crystal	space group	system	functional	remark	result	measured
InGaSSe	P3m1	two-dimensional (2D) nanosheet, thickness of 3 layers	PBE+D3(BJ)	-	mean NN distance 2.511 angstrom; geometric thickness (center to center of the outermost atoms) 21.20 angstrom; average layer-to-layer distance 8.083 angstrom	-
TiTa2Ru3	P4/mmm	(101) surface, 8.7 Å film	DFT (PBEsol)	-	mean NN distance 2.577 angstrom; z$_{max}$ − z$_{min}$ of the slab's atomic positions 7.488 angstrom; shortest interatomic distance 2.484 angstrom	-
zincblende Si$_{0.5}$Ge$_{0.5}$ (110)	F$\bar{4}$3m	6.0 Å layer with hydrogen surface passivation	HSEsol	-	calculated band gap 2.2 eV	Si0.5Ge0.5 (alloy, amorphous): optical gap 1.45 eV (film, hydrogenated a-Si,Ge:H, about 50 at.% Ge, glow discharge, Tauc plot)
SnSSe	Cm	two-dimensional (2D) nanosheet, thickness of 2 layers	PBE+D3(BJ)	doubtful	E$_{vac}$ − E$_{CBM}$ 5.3 eV	-
ordered In$_{0.8}$Ga$_{0.2}$As	R3m	-	MACE-MPA-0+D3(BJ) (machine-learned potential)	without LO-TO splitting	highest optical phonon frequency at Γ 246 cm⁻¹	In0.8Ga0.2As (alloy, F-43m): highest zone-centre phonon 250 cm⁻¹ (far-infrared reflectivity)
ordered Hf$_{0.2}$Ti$_{0.8}$N	R$\bar{3}$m	substitutional C on the N site ($\mathrm{C_{N}}$) (site 3 of 3), 20% C doping	r2SCAN meta-GGA	-	near-Fermi-level density of states (DOS, window half-width ≈ 0.4 eV) 0.368 states/eV per atom	-
BAs	-	substitutional Si on the B site ($\mathrm{Si_{B}}$) in a sheet, 1/16 substitution	DFT (PBE)	-	ΔE$_{sub}$ 0.9 eV	-
In$_{2}$GaS$_{3}$	-	two-dimensional (2D) nanosheet	SCAN	doubtful	ionization potential 6.5 eV	-
B$_{6}$P	R$\bar{3}$m	neutral B vacancy ($\mathrm{V_{B}}$) (next to 5 B and 1 P), P-rich limit, 28-atom supercell	PW91	doubtful: it includes the strain energy of another functional's geometry	formation energy 4.5 eV	-
PtNiSi$_{2}$	P4mm	-	DFT (PBEsol)	-	volume 13 Å^3/atom	-
Nb$_{2}$C (100)	Pnma	film 16.3 angstroms in thickness	r2SCAN meta-GGA	-	near-Fermi-level density of states (DOS, window half-width ≈ 0.2 eV) 0.471 states/eV per atom	-
Ba$_{2}$CaMoO$_{6}$	I4/m	substitutional F on the O site ($\mathrm{F_{O}}$) (6-fold site), 16.7% F doping	BLYP	-	cell spin magnetic moment 1 μ_B; highest spin magnetic moment among all atomic sites 0.433 μ_B	-
AuCu$_{3}$O$_{2}$ (0001)	R$\bar{3}$m	film 8.7 angstroms in thickness	DFT (PBEsol)	-	surface energy 0.5 J m-2	-
zincblende InP	-	neutral antisite P on the In sublattice ($\mathrm{P_{In}}$), 32-site supercell	DFT (PBE)	-	mean radial displacement of the defect's first coordination shell (positive outward) -0.125 angstrom; maximum host-atom displacement 0.125 angstrom	-
ordered Ge$_{0.25}$Si$_{0.75}$ (11$\bar{2}$0)	R3m	5.8 Å layer with hydrogen surface passivation	PBE0@PBE	-	E$_{vac}$ − E$_{CBM}$ 2.7 eV	-
stannite Cu2HgSiTe4	I-42m	Sb substituting for Hg, 1 in 4	r2SCAN meta-GGA	-	unit-cell parameter a 6.257 angstrom; c-axis lattice parameter 11.64 angstrom; avg. dopant–NN distance (4 neighbors) 2.996 angstrom; relative change in volume per atom 1.686 %	-